{"compound": "tetragonal PtPd2Cu9", "space_group": "I4/mmm", "system": "I4/mmm-type order, 67% pairs of dissimilar atoms", "method": "MACE-MPA-0 (machine-learned potential)", "volume [Å³ per atom]": 13}
{"compound": "orthorhombic NiCu5", "space_group": "Cmmm", "system": "at 5 GPa", "method": "DFT-r2SCAN", "volume [Å³ per atom]": 11}
{"compound": "monoclinic La2YIn3S6", "space_group": "C2/m", "method": "DFT-r2SCAN", "volume [Å³ per atom]": 28}
{"compound": "Bi3SbV4O16", "space_group": "P2", "system": "+1.6% biaxial strain in the (100) plane", "method": "PET-OMat-S (machine-learned potential)", "volume [Å³ per atom]": 14}
{"compound": "monoclinic CdC2N2S2", "space_group": "C2/c", "method": "DFT-PBEsol", "volume [Å³ per atom]": 19}
{"compound": "tetragonal Y4HfPt5", "space_group": "P4/mmm", "method": "DFT-r2SCAN", "volume [Å³ per atom]": 21}
{"compound": "trigonal CsMnFeO6", "space_group": "P-31c", "method": "DFT-r2SCAN", "remark": "not the ground state", "volume [Å³ per atom]": 15}
{"compound": "cubic Sc6LuGaO", "space_group": "F-43m", "method": "DFT-PBEsol", "volume [Å³ per atom]": 20}
{"compound": "rhombohedral AlInTe3", "space_group": "R3m", "method": "DFT (LDA)", "volume [Å³ per atom]": 30}
{"compound": "ZrPdAuIn", "space_group": "F-43m", "system": "-1% biaxial strain in the (111) plane", "method": "DFT-r2SCAN", "volume [Å³ per atom]": 18}
{"compound": "tetragonal ScCoC", "space_group": "P4_2/mmc", "system": "(100)-layered antiferromagnetic order", "method": "DFT-PBEsol", "volume [Å³ per atom]": 13}
{"compound": "elpasolite Cs2NaSmCl6", "system": "at 8 GPa", "method": "DFT-r2SCAN", "volume [Å³ per atom]": 26}
{"compound": "triclinic C11H15CuCl2N2O2", "space_group": "P1", "method": "PET-MAD-S 1.6+D3(BJ) (machine-learned potential)", "volume [Å³ per atom]": 10}
{"compound": "orthorhombic Mg2Zn5O7", "space_group": "Imm2", "system": "Imm2-type order, 48% pairs of dissimilar atoms", "method": "DFT-PBEsol", "volume [Å³ per atom]": 12}
{"compound": "orthorhombic Sn2GePb5", "space_group": "Amm2", "method": "DFT-r2SCAN", "volume [Å³ per atom]": 38}
{"compound": "orthorhombic sulphur (S)", "space_group": "Cmcm", "method": "r2SCAN+D3(BJ)", "volume [Å³ per atom]": 24, "experimental value": "S (Fddd): volume 25.76 Å³/atom (298 K, diffraction)"}
{"compound": "monoclinic C38H22", "space_group": "P2_1/c", "system": "at 0.5 GPa", "method": "PET-MAD-S 1.6+D3(BJ) (machine-learned potential)", "volume [Å³ per atom]": 10, "experimental value": "C38H22 (P21/c) at ambient pressure: volume 10.64 Å³/atom (173 K, diffraction)"}
{"compound": "Ti2PtNiSi2", "space_group": "R3m", "method": "DFT (LDA)", "volume [Å³ per atom]": 15}
{"compound": "cubic Yb3InC", "space_group": "Pm-3m", "system": "uniaxial [111] strain of -1%", "method": "CHGNet 0.3.0 (machine-learned potential)", "volume [Å³ per atom]": 25}
{"compound": "rhombohedral zinc metasilicate (ZnSiO3)", "space_group": "R3c", "method": "MACE-MPA-0 (machine-learned potential)", "volume [Å³ per atom]": 9, "experimental value": "ZnSiO3 (C2/c): volume 11.05 Å³/atom (diffraction)"}
{"compound": "trigonal Ba2MnO3", "space_group": "P-3m1", "system": "at 16 GPa", "method": "PET-OMat-S (machine-learned potential)", "volume [Å³ per atom]": 16, "experimental value": "Ba2MnO3 (Cc) at ambient pressure: volume 17.88 Å³/atom (diffraction)"}
{"compound": "orthorhombic SrAg2SnS4", "space_group": "I222", "system": "uniaxial [010] strain of -2.4%", "method": "DFT-PBEsol", "volume [Å³ per atom]": 23}
{"compound": "CaTi2O4", "space_group": "Cmcm", "method": "PET-OMat-S (machine-learned potential)", "volume [Å³ per atom]": 11, "experimental value": "volume 10.87 Å³/atom (diffraction)"}
{"compound": "rhombohedral SnGe3Te4", "space_group": "R-3m", "method": "DFT-r2SCAN", "volume [Å³ per atom]": 28}
{"compound": "tetragonal CsKCu2C4", "space_group": "P4/mmm", "system": "+1% equibiaxial strain in (001)", "method": "DFT-r2SCAN", "volume [Å³ per atom]": 26}
{"compound": "rhombohedral Pb4SnS2Se3", "space_group": "R-3m", "method": "PBE0", "volume [Å³ per atom]": 28}
{"compound": "Ti2MoCoIr2Si3", "space_group": "Amm2", "method": "MACE-MPA-0 (machine-learned potential)", "volume [Å³ per atom]": 14}
{"compound": "La3FeAl2O9", "space_group": "Cmmm", "system": "+1.6% uniaxial strain along [010]", "method": "DFT-r2SCAN", "volume [Å³ per atom]": 11}
{"compound": "trigonal Mg3Hg3Se4Te2", "space_group": "P3m1", "system": "at 2 GPa", "method": "DFT-r2SCAN", "volume [Å³ per atom]": 29}
{"compound": "rhombohedral MgAlInPbO6", "space_group": "R3", "method": "DFT-HSE06", "volume [Å³ per atom]": 11}
{"compound": "tetragonal MgMnSe2", "space_group": "P4/mmm", "method": "DFT (LDA)", "remark": "not the ground state", "volume [Å³ per atom]": 18}
{"compound": "monoclinic Fe2Pd2Ni5", "space_group": "C2/m", "system": "+3% equibiaxial strain in (010)", "method": "SevenNet-l3i5 (machine-learned potential)", "volume [Å³ per atom]": 12}